We ran PET-OMat-S (machine-learned potential) on orthorhombic Mn3FePd3Ni intermetallic (Imm2) ([100] axis strained uniaxially by -3%) (remark: not the ground state) and found that its energy relative to the unstrained cell is 3.701 meV/atom and its uniaxial stress, positive in tension is -2.650 GPa.

When rhombohedral lithium bismuthate (LiBiO3) (R-3) is calculated with SevenNet-l3i5 (machine-learned potential), the lowest optical phonon at the zone centre (negative if imaginary) is 82.04 cm⁻¹.

When monoclinic Ga3InN2As2 (Pm) is calculated with PBE, the shortest distance from In to its first shell of neighbours is 2.291 Å and the longest distance from In to its first shell of neighbours is 2.665 Å.

When orthorhombic tin strontium zirconium oxide (SnSrZr2O6) (Amm2) is calculated with PBE, the energy of formation is -2.87 eV/atom.

When rhombohedral lithium tantalum vanadium oxide (Li2TaVO6) (R-3) is calculated with PBEsol (remark: doubtful: it includes the strain energy of another functional's geometry), the energy of formation is -2.53 eV/atom.

We ran PBEsol on rhombohedral zinc platinum fluoride (ZnPtF6) (R-3) ([11-20] axis strained uniaxially by -0.5%) (remark: doubtful) and found that its mean electron mass is 2.74 m_e.

When orthorhombic platinum nickel silicide (Pt5NiSi3) (Amm2) (-3% (001) biaxial strain) is calculated with r2SCAN, the density of states within about 0.2 eV of the Fermi level is 0.207 states/eV per atom.

We ran PET-MAD-S 1.6 (machine-learned potential) on Ni2In3 (P-3m1) and found that its volume is 17.5 Å³/atom. Measurements on it find a volume of 17.65 Å³/atom (diffraction).

We ran LDA on a sheet of GeBi2STe3 (remark: doubtful) and found that its electron affinity is 5.19 eV.

We ran PBEsol on orthorhombic titanium tantalum oxide (TiTaO4) (Cmmm) and found that its density of states within about 0.2 eV of the Fermi level is 0.541 states/eV per atom, its spin polarisation near the Fermi level is 36.42 % and its largest spin moment on one atom is 0.384 μB.

When orthorhombic tungsten vanadium oxide (WVO4) (Pmma) (ferromagnetic) is calculated with PBE, the energy of formation is -1.99 eV/atom.

We ran LDA on B2 nickel monoaluminide (under an applied pressure of 1.5 GPa) (remark: without LO-TO splitting) and found that its top optical phonon is 314 cm-1.